Calculated properties

Calculations on YIn₄N₅ (C2/m) with PBEsol (remark: doubtful) yield a static dielectric constant of 39. As measured, BP (F-43m) has a static permittivity of 11. With PBE, we obtain for zinc-blende BP (F-43m) a static dielectric constant of 9. Calculations on In2AlGaP3As (Pmm2) (at 2 GPa) with PBE (remark: doubtful) yield a static dielectric constant of 13. With PBE, we obtain for Lu₂ZnS₄ (Fd3̄m) (remark: doubtful) a static dielectric constant of 15.